First-principles data

| Compound | Symmetry | Case | Functional | Remark | Result | measured |
|---|---|---|---|---|---|---|
| Cd₃HgS₄ | No. 38 | - | DFT (LDA) | doubtful: it includes the strain energy of another functional's geometry | formation energy referenced to the P42/mnm phases of HgS and CdS 3.146 meV/atom | - |
| (001) LaRhIn₂ surface | No. 63 | d_slab = 7.9 Å | hybrid DFT (HSE06) | - | calculated Eg 0.0 eV | - |
| Sn₂Ge₅Se₃Te₄ | No. 1 | neutral Sn vacancy (next to 2 Se and 4 Te), relative to the pure elements, supercell of 28 atoms | mBEEF | doubtful: it includes the strain energy of another functional's geometry | E_f 0.7 eV | - |
| MoReS3Te | Pmn21 | sheet, 4 layers | vdW-DF-cx | - | calculated Eg 0.0 eV | - |
| VWMoMn | No. 216 | substitutional Sb impurity at the vanadium site, sublattice concentration 1/8 | mBEEF | doubtful: it includes the strain energy of another functional's geometry | energy of substitution 0.4 eV | - |
| (110) MgRuNiAl surface | No. 216 | d_slab = 16.8 Å | DFT (r2SCAN) | doubtful | electronic density of states near the Fermi level (within about 0.2 eV) 0.550 states/eV per atom | - |
| Nb4W3Mo4 | - | (110) film, about 9 Å thick (on the ordered crystal's own axes), with Co for the outermost W | DFT (r2SCAN) | - | total magnetic moment per atom 0.1 Bohr magnetons per atom | - |
| Zr5SnGe2 | Fmmm | Al substituting for Sn, 1 in 4 | WC | doubtful: it includes the strain energy of another functional's geometry | energy of substitution 0.9 eV | - |
| LiAgMn₂TiSe₆ | No. 149 | - | DFT (r2SCAN) | - | average volume per atom 21 A^3/atom | - |
| RaCd2P2 | P-3m1 | - | r²SCAN+SOC | doubtful: it includes the strain energy of another functional's geometry | E_form -0.7 eV per atom | - |
| Ce4Rh12Si | Im-3m | neutral Rh vacancy (9-fold site), 34-atom cell | DFT-PBEsol | - | electronic density of states near the Fermi level (within about 0.4 eV) 0.937 states/eV per atom | - |
| (10-11) CaZn₂Bi₂ surface | No. 164 | d_slab = 10.4 Å | DFT (LDA) | - | E_vac − E_VBM 4.1 eV | - |
| KGeF₃ | - | thin film exposing the (100) face, thickness: approx. 14 Å, indexing: ordered cell, substitution: Na for outermost K | HISS | - | E_vac − E_VBM 7.0 eV | - |
| Cu3Si | Pm-3m | (111) surface, 6.2 Å film | HSE03 | doubtful: it includes the strain energy of another functional's geometry | specific surface energy 1.0 J m-2 | - |
| Sr2Pd4CuGa3 | P-4m2 | - | DFT (r2SCAN) | - | electronic density of states near the Fermi level (within about 0.4 eV) 0.453 states/eV per atom | - |
| La₂BiSbO₈ | No. 5 | - | TM | - | me* 0.48 mₑ | - |
| (010) K₂HOBr surface | No. 11 | d_slab = 8.4 Å | HISS | - | CBM depth below vacuum 1.2 eV | - |
| CrPtPdNi | No. 22 | substitutional Mn impurity at the Cr site, sublattice concentration 1/8 | DFT-PBEsol | - | electronic density of states near the Fermi level (within about 0.4 eV) 1.076 states/eV per atom; electron spin polarization in an energy window around EF -0.87 %; net μ_spin per cell 1.432 μ_B; maximum spin magnetic moment on a single atom 3.469 μ_B | - |
| Ca₂Pt₃NiSi₄ | No. 115 | neutral Si self-interstitial, 30-atom host supercell | DFT (r2SCAN) | - | electronic density of states near the Fermi level (within about 0.4 eV) 0.379 states/eV per atom | - |
| CoTeS | No. 156 | two-dimensional crystal, N = 2 layers | r²SCAN+rVV10 | doubtful | work function φ 4.6 eV | - |
| Mg₃Cd₃S₂Se₄ | No. 156 | substitutional Cl impurity at the S site (next to 4 Mg), sublattice concentration 1/8 | DFT-PBEsol | doubtful: the moment doesn't fit the electron count, so bands are partly filled on this k-mesh | net μ_spin per cell 0.596 μ_B; maximum spin magnetic moment on a single atom 0.018 μ_B | - |
| (110) Ca₂PdAu surface | No. 225 | d_slab = 7.5 Å | DFT (r2SCAN) | - | specific surface energy 0.7 J m-2 | - |
| Rb₂PdH₄ | No. 139 | - | AM05 | - | me* 0.73 mₑ | - |
| (100) Ba₂SrFeO₆ surface | No. 87 | d_slab = 11.8 Å | DFT-PBEsol | - | calculated Eg 0.0 eV | - |
| BaPd₂SnSb | No. 129 | neutral Sb vacancy, relative to the pure elements, supercell of 30 atoms | DFT (r2SCAN) | doubtful | E_f 2.2 eV | - |
| TaCuAl₂ | No. 123 | neutral Al-on-Cu antisite, relative to the pure elements, supercell of 32 atoms | PET-OMAD-S (machine-learned potential) | - | E_f 0.1 eV | - |
| K₃B₆O₁₀Cl | No. 160 | substitutional Cs impurity at the K site, sublattice concentration 1/9 | B3LYP | doubtful: the cell isn't fully relaxed | calculated largest Eg near the Fermi energy 7.076 eV; calculated electronic gap between occupied and empty levels 7.076 eV | - |
| HfIrCoAl | F-43m | (110) surface, 4.3 Å film | hybrid DFT (HSE06) | - | calculated Eg 0.0 eV | - |
| (111) antifluorite Mg₂Si surface | - | d_slab = 11.0 Å | HSE06@PBE | - | calculated lowest direct bandgap 1.841 eV | bulk Mg2Si (Fm-3m): smallest direct gap 2.17 eV (roughly, at 77 K, by reflectivity) |
| Al₅In₂GaSb₄As₄ | No. 1 | - | hybrid DFT (HSE06) | - | average bond length from In to its 4 closest atoms 2.708 Å | - |
| Sc₅ZrP₆ | No. 12 | - | optB86b-vdW | doubtful | electronic density of states near the Fermi level (within about 0.4 eV) 0.220 states/eV per atom | - |
| NpH₂ | No. 225 | - | DFT-PBEsol | not the ground state | electronic density of states near the Fermi level (within about 0.4 eV) 1.502 states/eV per atom; electron spin polarization in an energy window around EF 76.78 %; maximum spin magnetic moment on a single atom 2.932 μ_B | - |